Calculated properties

GeSiN<sub>2</sub>O (space group Cc, No. 9) by LDA => volume 12.7 A^3/atom
NaLi<sub>2</sub>S<sub>9</sub> (space group Imm2, No. 44) by HSEsol => volume 19.8 A^3/atom
MgCu<sub>2</sub>SiSe<sub>4</sub> (space group I-42m, No. 121) by PET-OMat-S (machine-learned potential) => volume 22.5 A^3/atom; vs lab value: MgCu2SiSe4 (Pmn21): volume 21.98 Å³/atom (293 K, diffraction)
HfTiN (space group P4/nmm, No. 129) by PET-MAD-S 1.6 (machine-learned potential) => volume 13.5 A^3/atom
GeBi2Se4 (space group R-3m), at 1.5 GPa by GFN1-xTB (tight binding) => volume 23.3 A^3/atom
Sr<sub>2</sub>RuRhFe<sub>2</sub>Si<sub>4</sub> (space group C222, No. 21) by r²SCAN+rVV10 => volume 17.3 A^3/atom
Zr<sub>3</sub>Sn (space group Pmmn, No. 59) by PET-MAD-S 1.6 (machine-learned potential) => volume 22.4 A^3/atom; vs lab value: Zr3Sn (Pm-3n): volume 22.31 Å³/atom (diffraction)
CaLa<sub>2</sub>Ga<sub>3</sub> (space group P4/mmm, No. 123) by GGA-PBEsol => volume 24.9 A^3/atom
In<sub>3</sub>PAsSb (space group C222<sub>1</sub>, No. 20) by PET-OMAD-S (machine-learned potential) => volume 29.1 A^3/atom
K<sub>2</sub>AgSbO<sub>4</sub> (space group I-4, No. 82) by r²SCAN => volume 18.2 A^3/atom
double perovskite Sr2AlTaO6 (space group Fm-3m), at 8 GPa by MACE-MPA-0 (machine-learned potential) => volume 11.6 A^3/atom
Sr<sub>2</sub>AlO<sub>3</sub>H (space group I4mm, No. 107), +1.5% biaxial strain in the (110) plane by r²SCAN+rVV10 => volume 13.1 A^3/atom